Simulation summary

Crystal	Space group	Case	lab value	Method	Result
Sr2HfTiO6	No. 225	+2% (001) biaxial strain	-	GGA-PBEsol	ρ_calc 6.279 g/cm^3; mean nearest-neighbour distance 2.145 Å; d_min(Sr–first shell) 2.842 Å; distance from Sr to its farthest first-shell neighbor 2.883 Å; out-of-plane strain ε_⊥ for the (001) orientation -0.962 %
HgV2P4O14	No. 2	-	a = 4.848, b = 6.892, c = 8.077 Å (single crystal, single-crystal X-ray diffraction, on the paper's own axes)	GGA-PBE	ρ_calc 3.975 g/cm^3; mean nearest-neighbour distance 1.621 Å; a-axis lattice constant 4.856 Å; b 7.088 Å; c lattice constant 8.141 Å; average distance from the Hg site to its 6 nearest neighbors 2.828 Å
InN	P-6m2	-	InN (P63mc): density 6.81 g/cm³ (298 K)	GGA-PBE	ρ_calc 7.872 g/cm^3; mean nearest-neighbour distance 2.392 Å; a-axis lattice constant 3.262 Å; c lattice constant 2.948 Å; shortest In nearest-neighbor distance 2.392 Å
Ag7Mg	No. 187	-	-	GGA-PBEsol	ρ_calc 9.634 g/cm^3; mean nearest-neighbour distance 2.871 Å; a-axis lattice constant 5.747 Å; c lattice constant 4.696 Å; average distance from the Ag site to its 12 nearest neighbors 2.874 Å
Rh2Cu	No. 140	-	-	GGA-PBE	ρ_calc 10.74 g/cm^3; mean nearest-neighbour distance 2.453 Å; a-axis lattice constant 6.026 Å; c lattice constant 4.587 Å; average distance from the Rh site to its 5 nearest neighbors 2.562 Å
zinc-blende ZnTe	-	+2% (001) biaxial strain	unstrained ZnTe (F-43m): density 5.72 g/cm³	GGA-PBE	ρ_calc 5.335 g/cm^3; mean nearest-neighbour distance 2.693 Å; d_min(Zn–first shell) 2.693 Å; distance from Zn to its farthest first-shell neighbor 2.693 Å; out-of-plane strain ε_⊥ for the (001) orientation -2.155 %
YInN2	No. 12	atomic ordering with C2/m symmetry	-	GGA-PBEsol	ρ_calc 7.125 g/cm^3; mean nearest-neighbour distance 2.346 Å; a-axis lattice constant 17.45 Å; b 3.378 Å; c lattice constant 5.801 Å; conventional unit cell angle β 108.6 deg
InGaTe3	R32	-	-	GGA-PBE	ρ_calc 6.083 g/cm^3; mean nearest-neighbour distance 2.871 Å; a-axis lattice constant 7.357 Å; c lattice constant 19.82 Å; average distance from the Te site to its 4 nearest neighbors 2.944 Å
HfZr4S10	No. 166	-	-	r2SCAN meta-GGA	ρ_calc 4.877 g/cm^3; mean nearest-neighbour distance 2.562 Å; a-axis lattice constant 4.706 Å; c lattice constant 46.02 Å; average distance from the S site to its 4 nearest neighbors 2.713 Å
Pd3Bi2AlCl2	No. 119	-	-	PBE+D3(BJ)	ρ_calc 7.958 g/cm^3; mean nearest-neighbour distance 2.699 Å; a-axis lattice constant 3.620 Å; c lattice constant 26.60 Å; average distance from the Cl site to its 2 nearest neighbors 2.774 Å
D022 tantalum trialuminide	-	-	density 7.02 g/cm³ (given as specific gravity), a = 5.433 Å (D0_22, enlarged cell, a is sqrt2 times conventional)	GGA-PBEsol	ρ_calc 6.991 g/cm^3; mean nearest-neighbour distance 2.706 Å; a-axis lattice constant 3.827 Å; c lattice constant 8.495 Å; average distance from the Ta site to its 12 nearest neighbors 2.808 Å
InB3N4	No. 44	-	-	PBE+D3(BJ)	ρ_calc 3.698 g/cm^3; mean nearest-neighbour distance 1.526 Å; a-axis lattice constant 2.688 Å; b 13.28 Å; c lattice constant 5.113 Å; average distance from the In site to its 3 nearest neighbors 1.885 Å